Computed values

AgAu4Mn (101) surface in P4/mmm, 9.4 Å film; HSE (remark: not the ground state); theoretical band gap: 0.0 eV
Al5PtCo4 (110) surface in P4/mmm, 5.9 Å film; HSE; theoretical band gap: 0.0 eV
GaAuTe3 (010) surface in P-1, 12.8 Å film; r²SCAN (remark: doubtful: the gap is so narrow that the bands may be crossed or inverted); theoretical band gap: 0.1 eV
CuPtBa2 (11-20) surface in R3m, 8.9 Å film; HISS; theoretical band gap: 0.0 eV
TlCsF2 (001) surface in C2/m, 10.8 Å film; HSE; theoretical band gap: 4.6 eV
Cu3Ge (copper germanide) in Pm-3m, (311) facet, 11.0 Å film; HSE; theoretical band gap: 0.0 eV
Sn2Pd8Pt (001) surface in Immm, 5.9 Å film; HISS; theoretical band gap: 0.0 eV
Al2RhNb in P4/mmm; OFR2; theoretical band gap: 0.0 eV
InPd2Sb (001) surface in P21/c, 15.4 Å film; GGA-PBEsol; theoretical band gap: 0.0 eV
InTi2 (11-20) surface in P63/mmc, 9.4 Å film; HSE; theoretical band gap: 0.0 eV
Ir3CoMo12 in Fm-3; r²SCAN; theoretical band gap: 0.0 eV
PdPb2Cl6 (001) surface in P21/c, 16.1 Å film; HSE; theoretical band gap: 2.9 eV
SrAlSiH in P3m1, (11-20) surface, 8.4 Å film; GW (G0W0@r2SCAN); theoretical band gap: 1.6 eV; vs lab value: bulk SrAlSiH (P3m1): optical gap = 0.63 eV (at an unstated temperature, by optical absorption)
Au2LaCa2 (100) surface in P4/mbm, 11.8 Å film; HISS; theoretical band gap: 0.0 eV
BaPbHgO2Br2 in Cm, (010) surface, 6.2 Å film; HISS+SOC; theoretical band gap: 4.0 eV
AlBaLiF6 (11-20) surface in P312, 10.3 Å film; vdW-DF-C09; theoretical band gap: 6.2 eV
HgTl2SiTe4 in I-42m; ωB97X; theoretical band gap: 4.8 eV
ordered BeZn2Te0.5Se2.5 in Cm; HSE; theoretical band gap: 2.3 eV
Al3As2Sb in P63mc, (10-10) surface, 3.6 Å film; WC; theoretical band gap: 1.7 eV
Mg3RhGa2 in Immm; r2SCAN+SOC; theoretical band gap: 0.0 eV
CuTa2O6 in Imm2; HSEsol; theoretical band gap: 3.0 eV; vs lab value: CuTa2O6 (phase not stated): band gap = 2.4 eV
alpha-HGaO2 in Pnma; HSE; theoretical band gap: 5.4 eV; vs lab value: HGaO2 (α, orthorhombic, Pnma): optical gap = 5.27 eV (direct allowed, sol-gel film on quartz annealed at 300 C, UV-VIS absorption)
Zr2Ru3PdSi3 in Amm2, (110) surface, 7.1 Å film; HSE; theoretical band gap: 0.0 eV
PdFr2Br6 (111) surface in Fm-3m, 12.4 Å film; HSE; theoretical band gap: 2.1 eV
BiSn2SbTe5 in Cm; HSE; theoretical band gap: 0.0 eV
Al2Si2O7 (010) surface in P21/c, 14.0 Å film; N12-SX; theoretical band gap: 6.5 eV
Au2V3 in I4/mmm; HSE; theoretical band gap: 0.0 eV
Zr2ZnIn in Pmmm, (110) surface, 5.0 Å film; WC; theoretical band gap: 0.0 eV
Zn4SSe2Te in R3m, (11-20) surface, 4.0 Å film; HSE; theoretical band gap: 3.5 eV
Co6Cu in C2/m, (001) surface, 22.0 Å film; HSE; theoretical band gap: 0.0 eV
IrHf2Si2 (100) surface in P4/mbm, 12.4 Å film; HSE; theoretical band gap: 0.0 eV
Ag2GeS3 in Cc; HSE; theoretical band gap: 1.7 eV; vs lab value: Ag2GeS3 (Cmc21): optical gap = 2.04 eV (extrapolated as for an indirect gap, at an unstated temperature, by diffuse reflectance, on a polycrystalline sample)